First-principles data

compound	symmetry	system	lab value	method	remark	result
LaYSc2O6	I-42m	+1.5% biaxial strain in the (110) plane	-	LDA	-	atomic volume 12 Å³ per atom
ordered Hf$_{0.25}$Ti$_{0.75}$O$_{2}$	No. 65	uniaxial [010] strain of +1.5%	-	PBEsol	-	unit cell dimension a 6.560 Å; lattice parameter b 6.693 Å; unit-cell parameter c 5.998 Å; mass density 5.675 g cm⁻³; average nearest-neighbor distance ⟨d$_{NN}$⟩ 1.959 Å; shortest center-to-vertex distance in the Ti coordination polyhedron 1.931 Å
lanarkite (Pb$_{2}$SO$_{5}$)	-	-1% (001) biaxial strain	-	r2SCAN	-	E(ε) − E(0) 1.300 meV/atom; average in-plane stress (tensile positive) -1.069 GPa
rutile NbO$_{2}$	-	-	-	MACE-MPA-0 (machine-learned potential)	without LO-TO splitting	highest phonon wavenumber at q = 0 (without LO–TO splitting) 534 cm^-1
Mo1 Ti1	No. 123	-	-	PBEsol	-	atomic volume 16 Å³ per atom
ordered K$_{0.5}$Li$_{0.5}$TaO$_{3}$	No. 146	at 6 gigapascals	-	PBE	-	directional harmonic mean hole mass ⟨1/m$_{h}$*⟩⁻¹ 2.262 m₀
2H-CuScO$_{2}$	-	-3% equibiaxial strain in (0001), other strain components zero	-	GLLB-SC	-	electron effective mass 0.75 m₀
VSnSe4	P-3m1	-1.2% biaxial strain in the (0001) plane	-	PBE+D3(BJ)	-	unit cell dimension a 3.605 Å; unit-cell parameter c 11.78 Å; mass density 6.083 g cm⁻³; average nearest-neighbor distance ⟨d$_{NN}$⟩ 2.603 Å; shortest center-to-vertex distance in the Se coordination polyhedron 2.537 Å; longest Se–neighbour distance in the first coordination sphere 2.668 Å
Al2 S2 Te1	No. 109	-	-	TPSS	-	computed bandgap energy 2.8 eV
La3 O6 Y1	No. 6	-0.5% (001) biaxial strain	-	HSE06@PBE	-	computed direct gap E$_{g}$,dir 5.733 eV
Ca1 Cd2	No. 191	-	-	rev-vdW-DF2	-	density of states N(E) averaged over approximately E$_{F}$ ± 0.4 eV 0.570 states/eV per atom
Ge1 O6 Si1 W1	No. 3	-	-	PBE	-	⟨d$_{NN}$⟩ (W site, 4-fold coordination) 1.880 Å
Y12Co6Pb	Im-3	-	-	PBE	-	unit cell dimension a 9.710 Å
O5 Sb1 Ta1	No. 6	-	-	MACE-MPA-0 (machine-learned potential)	doubtful	shear modulus (VRH average) 78.61 GPa; Hill-averaged Young's modulus 206.2 GPa; ν$_{VRH}$ 0.312; longitudinal wave velocity of the polycrystalline aggregate 6.714 km s⁻¹; transverse acoustic velocity v$_{T}$ in polycrystalline form 3.511 km s⁻¹; θ$_{D}$^el 482.5 K
ordered Ge$_{0.0625}$Si$_{0.9375}$	No. 38	-2.4% equibiaxial strain in (010), other strain components zero	-	PBEsol	-	average in-plane stress (tensile positive) -6.010 GPa
Ta3NbWMo3	Cmm2	-	-	PBE	-	atomic volume 17 Å³ per atom
GaAl4P4As	R3m	-	-	HSE06+D3(BJ)	-	computed direct gap E$_{g}$,dir 2.729 eV
MgAl2S2Se2	R-3m	-2.4% biaxial strain in the (0001) plane, other dimensions held	-	SCAN	-	electron effective mass 0.42 m₀
WGe	P-6m2	-	-	PBE	-	E$_{form}$ 0.2 eV per atom
S1 Se1 Te1 Zn3	No. 156	-	-	SevenNet-0 (machine-learned potential)	-	minimum optical phonon frequency ω$_{min}$ at the Γ point (imaginary modes negative) -99.84 cm^-1
NbV	Pm-3m	on the lattice of NbW	-	SCAN	-	total magnetic moment per atom 0.7 μB per atom
CrBr2	P42/mnm	-	-	vdW-DF-C09	without LO-TO splitting	highest phonon wavenumber at q = 0 (without LO–TO splitting) 221 cm^-1
delta-GaSe	-	uniaxial [11$\bar{2}$0] strain of -0.5%	GaSe (P63mc): hole mass = 1.17 m_e (film, 3 layers, in the basal plane, room-temperature ARPES)	r2SCAN	-	directional harmonic mean hole mass ⟨1/m$_{h}$*⟩⁻¹ 0.313 m₀
ScInN2	Pna21	-	-	PBE	-	computed bandgap energy 2.0 eV
O5 Sb2 Sn2	No. 164	-	-	rev-vdW-DF2	-	density of states N(E) averaged over approximately E$_{F}$ ± 0.2 eV 0.122 states/eV per atom
N5 Ti2 V2 Zr1	No. 71	+1% equibiaxial strain in (001), other strain components zero	-	PBE	-	average nearest-neighbor distance ⟨d$_{NN}$⟩ 2.106 Å; shortest center-to-vertex distance in the Ti coordination polyhedron 2.084 Å; longest Ti–neighbour distance in the first coordination sphere 2.233 Å
ordered In$_{0.25}$Ga$_{0.25}$Al$_{0.5}$P	No. 160	-3% (0001) biaxial strain	-	GFN1-xTB (tight binding)	-	atomic volume 22 Å³ per atom
hexagonal BN	-	uniaxial [0001] strain of -1.6%	BN (hexagonal (layered), P63/mmc): smallest direct gap = 6.42 eV (film, 300 K, photocurrent excitation spectroscopy)	non-SCC DFTB+LJ (tight binding)	-	computed direct gap E$_{g}$,dir 3.331 eV
ReO3-type AlF$_{3}$	-	-2% (001) biaxial strain	-	r2SCAN	-	E(ε) − E(0) 12.29 meV/atom; average in-plane stress (tensile positive) -8.173 GPa
Ba2 O6 Sn1 Ti1	No. 123	-1.5% (001) biaxial strain	-	PBEsol	-	E(ε) − E(0) 6.929 meV/atom; average in-plane stress (tensile positive) -5.460 GPa
Zn7GeO8	Cm	-	-	LDA	-	E$_{form}$ -1.5 eV per atom
B1 Ga4 N6 Y1	No. 156	-	-	HSE06@PBE	-	computed direct gap E$_{g}$,dir 2.876 eV